{"formula": "monoclinic Pd2MnNiO4", "sg": "C2/m, monoclinic", "xc": "r2SCAN", "magnetic moment [μB/atom]": 0.62}
{"formula": "FeCoPdMn", "sg": "Pmmm", "xc": "PBE", "magnetic moment [μB/atom]": 2.14}
{"formula": "tetragonal FeCo3PtNi3", "sg": "P-4m2, tetragonal", "xc": "PBEsol", "magnetic moment [μB/atom]": 1.24}
{"formula": "cubic MoMn3Cu2C", "sg": "Fd-3m, cubic", "xc": "PBE", "magnetic moment [μB/atom]": 0.93}
{"formula": "tetragonal NaMnAs", "sg": "P4/nmm, tetragonal", "case": "-2.4% equibiaxial strain in (110)", "xc": "TASK", "magnetic moment [μB/atom]": 0.00}
{"formula": "Fe2CoNiB2", "sg": "Fmm2", "case": "+0.75% biaxial strain in the (001) plane", "xc": "LDA", "remark": "doubtful", "magnetic moment [μB/atom]": 0.62}
{"formula": "tetragonal La2MnAuAl6", "sg": "P4mm, tetragonal", "xc": "PBE", "magnetic moment [μB/atom]": 0.36}
{"formula": "rhombohedral CrFeCo4Ge2", "sg": "R-3m, rhombohedral", "case": "-2% equibiaxial strain in (0001)", "xc": "PBEsol", "magnetic moment [μB/atom]": 1.23}
{"formula": "VHfZrNbO8", "sg": "I-4", "case": "at 3 GPa", "xc": "HSEsol", "magnetic moment [μB/atom]": 0.17}
{"formula": "ScNiBi", "sg": "F-43m", "case": "on the lattice of ScNiSb", "xc": "WC", "magnetic moment [μB/atom]": 0.00}
{"formula": "rhombohedral Sc2BiFeO6", "sg": "R3, rhombohedral", "case": "+3% equibiaxial strain in (11-20)", "xc": "LDA", "magnetic moment [μB/atom]": 0.50}
{"formula": "monoclinic HfRuTi2O8", "sg": "C2/m, monoclinic", "xc": "WC", "magnetic moment [μB/atom]": 0.17}
{"formula": "rhombohedral CoNi2Cu2", "sg": "R-3m, rhombohedral", "case": "-0.5% equibiaxial strain in (10-10)", "xc": "PBEsol", "magnetic moment [μB/atom]": 0.51}
{"formula": "SrNiSe2O6", "sg": "C2/c", "xc": "r2SCAN", "magnetic moment [μB/atom]": 0.20}
{"formula": "tetragonal FeCo4", "sg": "I4/mmm, tetragonal", "xc": "PBEsol", "magnetic moment [μB/atom]": 1.76, "experiment": "Fe0.2Co0.8 (alloy): saturation moment per atom = 1.95 μB"}
{"formula": "trigonal RuCoNi", "sg": "P3m1, trigonal", "case": "+3% equibiaxial strain in (0001)", "xc": "WC", "magnetic moment [μB/atom]": 0.59}
{"formula": "monoclinic vanadium(II) chloride", "sg": "C2/m, monoclinic", "case": "[010]–[001] shear strain: +4.5%", "xc": "r2SCAN", "magnetic moment [μB/atom]": 0.00}
{"formula": "tetragonal Mn2SbCl", "sg": "P4mm, tetragonal", "xc": "vdW-DF-cx", "magnetic moment [μB/atom]": 0.00}
{"formula": "monoclinic H4FeNiO4", "sg": "P2/m, monoclinic", "xc": "HSE06", "magnetic moment [μB/atom]": 0.60}
{"formula": "tetragonal Na2Y2Mn3O10", "sg": "I4/mmm, tetragonal", "xc": "PBE+U", "magnetic moment [μB/atom]": 0.53}
{"formula": "tetragonal Hf2Nb2CrN5", "sg": "I4/mmm, tetragonal", "case": "-2.4% equibiaxial strain in (001)", "xc": "PBE", "magnetic moment [μB/atom]": 0.25}
{"formula": "Co2Pt3PdSi3", "sg": "Amm2", "case": "+2.25% uniaxial strain along [100]", "xc": "PBEsol", "magnetic moment [μB/atom]": 0.22}
{"formula": "IrCo", "sg": "R-3m", "case": "+2.4% uniaxial strain along [0001]", "xc": "PBE", "magnetic moment [μB/atom]": 0.00}
{"formula": "CaMnSSe", "sg": "R3m", "xc": "LDA", "remark": "not the ground state", "magnetic moment [μB/atom]": 1.24}
{"formula": "trigonal MnSnN2", "sg": "P3m1, trigonal", "case": "+1.5% equibiaxial strain in (0001)", "xc": "r2SCAN+rVV10", "magnetic moment [μB/atom]": 0.74}
{"formula": "tetragonal InMn2AlSn2", "sg": "P4mm, tetragonal", "case": "ferromagnetic (001) planes stacked antiferromagnetically", "xc": "LDA", "magnetic moment [μB/atom]": 0.00}
{"formula": "cubic LaGdB12", "sg": "Fm-3m, cubic", "case": "+2% strain along [110], no Poisson relaxation", "xc": "PBEsol", "magnetic moment [μB/atom]": 0.48}
{"formula": "rhombohedral silver chromium diselenide", "sg": "R3m, rhombohedral", "case": "+1% biaxial strain in (0001), no Poisson relaxation", "xc": "PBE0", "magnetic moment [μB/atom]": 0.75, "experiment": "unstrained AgCrSe2 (hexagonal delafossite-type, polar R3m): saturation moment per atom = 0.7 μB (single crystal, in a saturating field, pulsed-field magnetization)"}
{"formula": "monoclinic LiTiV2O6", "sg": "Cm, monoclinic", "case": "-0.8% equibiaxial strain in (100)", "xc": "PBEsol", "magnetic moment [μB/atom]": 0.30}
{"formula": "orthorhombic LuVIn", "sg": "Fmm2, orthorhombic", "case": "+0.75% equibiaxial strain in (010)", "xc": "PBEsol", "magnetic moment [μB/atom]": 0.00}
{"formula": "orthorhombic MnFe2Pd4Ni5", "sg": "Pmm2, orthorhombic", "xc": "TPSS", "magnetic moment [μB/atom]": 1.19}
{"formula": "MnBi2S4", "case": "nanosheet", "xc": "PBE+U", "magnetic moment [μB/atom]": 0.71}